Computed values

tetragonal CuPN2 (I-42d); GLLB-SC; electron effective mass m*: 0.39 m_0
h-BN (P63/mmc); DD-r²SCANH; theoretical minimum vertical band gap: 7.259 eV [experimental value: BN (hexagonal (layered), P63/mmc): smallest direct gap 6.42 eV (film, 300 K, photocurrent excitation spectroscopy)]
Sb2Se2Te (R-3m); r²SCAN+D3(BJ) (remark: without LO-TO splitting); highest optical phonon frequency at Γ: 198 1/cm
Na2LaScSeS3 (Pm); r2SCAN; minimum first-shell distance around Se: 2.780 Å; maximum first-shell bond length around selenium: 3.017 Å
tetragonal Cu2STe (P-4m2), +2.4% biaxial strain in the (100) plane; r2SCAN; electron-phonon mass enhancement parameter λ: 0.492; electron mean free path λ (300 K): 6.104 nm
BaZrF6 (Fm-3m); PBEsol; lowest zone-center optical phonon frequency (negative if imaginary): 26.08 1/cm; mean clamped-ion dielectric constant: 1.915; polarization-averaged long-wavelength refractive index: 1.384; refractive index difference ne − no: 0.000
LaEuPo2 (P4/mmm); PBEsol; mean atomic volume: 35.0 A^3/atom
orthorhombic Mg2Cd2HgSe5 (magnesium cadmium mercury selenide) (Imm2); PBEsol (remark: without LO-TO splitting); highest optical phonon frequency at Γ: 285 1/cm
rhombohedral intermetallic Sc2Ru3Ir (R-3m); PBEsol (remark: without LO-TO splitting); highest optical phonon frequency at Γ: 300 1/cm
Ti2CAs (R-3m); TPSS; mean atomic volume: 13.4 A^3/atom
cubic Sc4PSe3 (Pm-3m), -1% biaxial strain in the (111) plane; r2SCAN (remark: without LO-TO splitting); highest optical phonon frequency at Γ: 291 1/cm
orthorhombic Al2NP (Pmc21), -4.5% uniaxial strain along [010]; PBEsol on HSE06 bands+SOC; electron mobility (directional average, 300 K): 796.5 cm2/V·s; μe along the stress axis at 300 K: 698.1 cm2/V·s; μn (⊥ stress, avg., 300 K): 845.6 cm2/V·s; direction-averaged hole drift mobility at 300 K: 100.5 cm2/V·s; μh along the stress axis at 300 K: 10.86 cm2/V·s; average hole mobility perpendicular to the stress at 300 K: 145.3 cm2/V·s